Calculated properties

When Hf2Au in I4/mmm is calculated with OFR2, the formation enthalpy is -0.44 eV/atom.
We ran LAK on FeB-type MnB in Pnma and found that its atomic volume is 8.8 Å³/atom. Experiment gives MnB (Pnma) a volume of 8.58 Å³/atom (diffraction).
We ran r²SCANh on α-GeSe in No. 62 and found that its static dielectric constant κ is 15.3.
When body-centered cubic Ba is calculated with DFT-PBEsol, the elastic constant C33 is 12.6 GPa, the elastic constant C44 is 11.2 GPa and the elastic constant C66 is 11.2 GPa. As measured, Ba (Im-3m) has a C44 of 9.5 GPa (300 K, inelastic neutron scattering).
We ran revPBE on Cr₃C₂ in No. 62 and found that its bulk modulus is 309 GPa. Experimentally, it has a bulk modulus of 319 GPa (polycrystal, ultrasonic interferometry).
When Heusler Rh₂MnGe in No. 225 is calculated with B3LYP, the net magnetic moment μ is 1.26 μ_B/atom. When Rh2MnGe (Fm-3m) is measured, the saturation moment per atom is 1.07 μB (L21, spontaneous magnetisation at 4.2 or 5 K).
We ran DFT-PBE on YAg in Pm-3m and found that its formation enthalpy is -0.35 eV/atom. Experiment gives it a formation enthalpy of -53.6 kJ/mol.
When Sr₂Si₅N₈ in No. 31 is calculated with r²SCAN+D3, the atomic volume is 12.0 Å³/atom.